## CGd₂O [I4₁/amd, no. 141]
r2SCAN results
total magnetic moment per atom: 3.50 μ_B/atom

## MnSe [P6₃mc, no. 186]
HSE06 results
theoretical direct band gap: 3.32 eV
experimental value: MnSe (P63mc): band gap = 3.5 eV (nanostructure, optical gap)

## F₄Li₂Ni [P1, no. 1]
HSE06 results
theoretical direct band gap: 6.15 eV
density: 3.44 g cm⁻³
experimental value: F4Li2Ni (inverse spinel, Fd-3m): density = 3.44 g/cm³

## rock-salt LaS [Fm-3m]
r2SCAN results
density: 5.56 g cm⁻³
formation energy with respect to competing phases: -132 meV/atom
atomization energy per atom: 5.88 eV per atom
DOS(EF): 0.59 per eV per atom
experimental value: density = 5.75 g/cm³ (293 K), cohesive energy = 281 kcal/mol (298 K)

## FeO₅PV [C2/c, no. 15]
a test of r²SCAN+U's magnetic order (no splitting calculated) results
HSE06 mean altermagnetic band splitting: 0.000 eV

## AlCuSe₄Sn [I4̄, no. 82]
HSEsol results
cell volume per atom: 24.3 A^3/atom

## zinc-blende GaN [F4̄3m, no. 216]
r²SCANh results
theoretical direct band gap: 2.93 eV
density: 6.16 g cm⁻³
formation energy with respect to competing phases: 8 meV/atom
experimental value: band gap = 3.28 eV, density = 6.095 g/cm³ (zincblende)

## K2SnTe5 [I4/mcm]
r2SCAN results
heat of formation: -0.55 eV per atom

## MgO₆Ti₂V [R3, no. 146]
PBE results
density: 4.26 g cm⁻³
atomization energy per atom: 6.38 eV per atom

## Mn₂NiSi₆ [Pmmm, no. 47]
r2SCAN results
total magnetic moment per atom: 0.00 μ_B/atom

## Ge₂Te₃ [F222, no. 22]
HSE06 results
theoretical direct band gap: 1.55 eV

## AgAlP₄Si₂ [I4̄, no. 82]
HSEsol results
theoretical direct band gap: 1.84 eV
density: 3.40 g cm⁻³
formation energy with respect to competing phases: -12 meV/atom

## Hg₃O₆Re [P1̄, no. 2]
r²SCAN+rVV10 results
heat of formation: -1.00 eV per atom

## C₂N₂TaZr₃ [R3̄m, no. 166]
r2SCAN results
total magnetic moment per atom: 0.00 μ_B/atom

## Be₂NiO₁₀Si₂Yb₂ [P2₁/c, no. 14]
r²SCAN+U results
remark: the magnetic order is undecided
maximum local moment m_max: 1.69 Bohr magnetons
saturation magnetization: 0.00 T
energy of the lowest non-ferromagnetic order relative to the ferromagnetic state: -5 meV per magnetic atom

## LiSrGaH6 [F-43m]
r2SCAN results
density: 2.83 g cm⁻³
atomization energy per atom: 2.51 eV per atom

## FeHfO₁₃Ta₄ [Amm2, no. 38]
PBE results
density: 7.44 g cm⁻³
formation energy with respect to competing phases: 35 meV/atom
atomization energy per atom: 7.16 eV per atom
DOS(EF): 0.18 per eV per atom

## Br₂I₂Se₃ [P1̄, no. 2]
r²SCAN+rVV10 results
atomization energy per atom: 2.00 eV per atom

## Cr₃FeS₆ [R3, no. 146]
r2SCAN results
density: 3.63 g cm⁻³
atomization energy per atom: 4.18 eV per atom

## AlN₄NbSr₂ [P4mm, no. 99]
r2SCAN results
total magnetic moment per atom: 0.00 μ_B/atom

## HNaO [Imm2, no. 44]
r²SCAN+D3 results
theoretical E_gap: 4.63 eV

## Ba₂O₉Rb₂U₂ [C2, no. 5]
r2SCAN results
cell volume per atom: 18.1 A^3/atom

## CaFe₂Se₄ [Cmmm, no. 65]
r²SCAN linear response results
spin-wave bandwidth (linear response): 152 meV
Weiss temperature from linear-response exchange parameters: -1247 K
spin-wave speed c from linear-response exchange parameters: 74.7 km s⁻¹
mean-field T_N from linear-response exchange constants: 1274 K

## I₄S₉V₄ [P4/nmm, no. 129], bands: r2scan
constrained RPA (on r²SCAN's bands without spin) results
on-site Coulomb repulsion U in the frontier d bands from constrained RPA: 1.7 eV
U/W for the frontier d manifold in the constrained random-phase approximation: 2.74
interionic electron-transfer cost normalised to the hopping-induced spread of the orbitals: 2.21